Computed values

PBEsol run on ordered Sn0.5Si0.5O2 in I-4, -3.6% axial strain along [001] at fixed cross-section finished: electron effective mass m* = 0.58 m_0
PBEsol+D3(BJ) run on GaAl2P2As in P3m1, +2% (0001) biaxial strain finished: electron effective mass m* = 0.33 m_0
PBEsol run on ZrSiC2 in R3m, +2.25% strain applied along the [0001] axis finished: electron effective mass m* = 0.49 m_0
PW91 run on rocksalt SrS, +0.5% strain applied along the [001] axis (remark: doubtful) finished: electron effective mass m* = 0.41 m_0
PBEsol run on zinc oxide (ZnO), +2% (0001) biaxial strain finished: electron effective mass m* = 0.14 m_0; vs experiment: unstrained ZnO (P63mc): electron mass = 0.28 m_e (density-of-states)
r2SCAN+rVV10 run on AgInTe2 chalcopyrite finished: electron effective mass m* = 0.06 m_0
r2SCAN+D3(BJ) run on rock-salt LiCl in Fm-3m finished: electron effective mass m* = 0.47 m_0
LDA run on gallium aluminum nitride (GaAl2N3) in I4/mmm, +3% strain applied along the [100] axis finished: electron effective mass m* = 0.35 m_0
PBE run on CsCl-type CsBr, at 2 GPa finished: electron effective mass m* = 0.51 m_0
PBEsol run on sodium chloride (NaCl), at 2 GPa finished: electron effective mass m* = 0.38 m_0
PBE run on gallium arsenide (GaAs) finished: electron effective mass m* = 0.03 m_0; vs experiment: electron mass = 0.067 m_e (zinc blende, literature value)
PBE run on SrGaSiH in P3m1 finished: electron effective mass m* = 0.27 m_0
PBE+D2 run on β-SiC finished: electron effective mass m* = 0.29 m_0; vs experiment: electron mass = 0.31 m_e (zincblende)
r2SCAN run on beta-NaN3 finished: electron effective mass m* = 1.49 m_0
GFN1-xTB (tight binding) run on B2NP in P3m1 finished: electron effective mass m* = 0.74 m_0
BLYP run on BaAlGeH in P3m1, -2% (0001) biaxial strain finished: electron effective mass m* = 0.41 m_0
RPBE run on Li8Se3O in Pm-3m finished: electron effective mass m* = 0.44 m_0
r2SCAN run on TiSiC2 in P-4m2 finished: electron effective mass m* = 0.51 m_0
r2SCAN run on scheelite SrWO4 finished: electron effective mass m* = 3.17 m_0
LDA run on BaSrNBr in P2/m finished: electron effective mass m* = 0.53 m_0
r2SCAN run on ordered Sc0.5Ga0.5N in P3m1, -1% (0001) biaxial strain finished: electron effective mass m* = 0.23 m_0
PBE run on Na4H3F in Pm-3m finished: electron effective mass m* = 0.46 m_0
PBEsol run on InBN2 in P-4m2 finished: electron effective mass m* = 0.16 m_0
LDA run on ordered In0.5Al0.5P in P-4m2 finished: electron effective mass m* = 0.20 m_0